Simulation summary

## monoclinic GeSi17C18 (space group Cm), (010)-oriented surface
HSE06, as a correction to r2SCAN+rVV10 results
HSE06 ionization potential: 6.33 eV
electron affinity (EA) from the HSE06 hybrid functional: 3.13 eV

## Cu3Sn (space group P4/nmm)
DFT (r2SCAN) results
mean surface energy of the equilibrium morphology: 0.73 J m-2
fraction of the Wulff shape covered by the predominant {hkl} family: 49 %
flatness of the equilibrium crystal shape: 2.4
elongation of the equilibrium morphology: 1
sphericity of the Wulff shape: 0.83
E_form (5 nm NP): 0.216 eV atom⁻¹

## Fe3V2O8(AsO4) (space group Cmcm)
r2SCAN+U results
volume: 11.8 Å³ per atom

## wolframite-type NiWO4
DFT (r2SCAN) results
volume: 10.6 Å³ per atom
lab value: volume 10.65 Å³/atom (diffraction)

## rhombohedral Nb2PdS4 (space group R-3m)
r2SCAN+rVV10 results
shear modulus μ: 35 GPa
tensile modulus: 90 GPa

## hexagonal Mg2Pd6B (space group P63mc)
DFT (r2SCAN) results
net spin moment: 0.00 μ_B/atom

## hexagonal CsHf2Te3 (space group P-6m2), (10-12)-oriented surface
DFT (r2SCAN) results
remark: perhaps lowered by a distortion
specific surface energy: 0.41 J m-2

## orthorhombic MnCo5Pt4 (space group Cmcm), (312)-oriented surface
DFT (r2SCAN) results
E_vac − EF: 4.62 eV

## CsGaO2 (space group I-42d), element: Ga
an NMR calculation (GIPAW in r2SCAN-L, calibrated on measured shifts) results
⟨δ_iso(⁷¹Ga)⟩: 194 ppm

## monoclinic LaMoSbO6 (space group P21/c)
DFT (r2SCAN) results
net spin moment: 0.00 μ_B/atom

## zinc-blende BeSe
HSE06+D3 results
volume: 16.4 Å³ per atom

## hexagonal K2Sc6Te9 (space group P63/mcm)
r2SCAN+rVV10 results
shear modulus μ: 20 GPa
tensile modulus: 49 GPa